Computed values

* Al2BiSb in I-42d: HSE06 calculated Eg (direct) 1.27 eV
* orthorhombic Sb2TeSe2 in Pnma, orthorhombic: HSE06 calculated Eg (direct) 1.44 eV
* β-cuprous thiocyanate in P63mc, hexagonal: HSE06 calculated Eg (direct) 3.53 eV, mass per unit volume 2.81 g/cc, ΔE vs. competing phases 257 meV/atom; vs expt.: CuSCN (phase not stated): density 2.85 g/cm³ (288 to 298 K); CuSCN (rhombohedral beta-CuSCN, R3m): smallest direct gap 3.84 eV (film, UV-vis absorption)
* cubic intermetallic BaPt in Fm-3m, cubic: r2SCANh calculated Eg (direct) 0.82 eV, calculated SOC-corrected band gap 0.70 eV, mass per unit volume 8.42 g/cc, ΔE vs. competing phases 133 meV/atom
* orthorhombic Al3BeAs3Se in Pmn21, orthorhombic: HSEsol calculated Eg (direct) 2.44 eV, calculated SOC-corrected band gap 2.30 eV, mass per unit volume 3.88 g/cc, ΔE vs. competing phases 58 meV/atom
* orthorhombic IrPTe in Pbca, orthorhombic: HSEsol calculated Eg (direct) 1.70 eV, mass per unit volume 10.64 g/cc, ΔE vs. competing phases 40 meV/atom
* 2H-vanadium(IV) sulfide: HSE06 calculated Eg (direct) 0.96 eV, mass per unit volume 3.19 g/cc, ΔE vs. competing phases 124 meV/atom
* monoclinic platinum tin oxide Pt3SnO8 in Pm, monoclinic: HSE06 calculated Eg (direct) 2.97 eV
* Sn4GeSbI in Fdd2: r2SCANh calculated Eg (direct) 0.92 eV, mass per unit volume 5.77 g/cc, ΔE vs. competing phases 111 meV/atom
* orthorhombic cesium zinc phosphide CsZnP in Cmce, orthorhombic: HSE06 calculated Eg (direct) 1.46 eV, calculated SOC-corrected band gap 1.45 eV
* GaAlH4SeSBrCl5 in P1: HSE06 calculated Eg (direct) 5.27 eV
* monoclinic OsRuTe2S2 in Pc, monoclinic: HSE06 calculated Eg (direct) 1.03 eV
* orthorhombic cesium gallium bismuth antimonide CsGaBi2Sb2 in Pnma, orthorhombic: HSE06 calculated Eg (direct) 0.57 eV
* monoclinic cesium lithium hafnium oxide Cs2Li2HfO4 in C2/m, monoclinic: HSE06 calculated Eg (direct) 4.83 eV, calculated SOC-corrected band gap 4.77 eV, mass per unit volume 4.98 g/cc, ΔE vs. competing phases 18 meV/atom
* trigonal sodium praseodymium cadmium sulfide NaPrCd2S4 in P-3m1, trigonal: HSE06 (remark: 4f levels left out) calculated Eg (direct) 2.71 eV, calculated SOC-corrected band gap 2.68 eV
* orthorhombic potassium bismuth fluoride KBiF4 in Pnma, orthorhombic: HSE06 calculated Eg (direct) 6.43 eV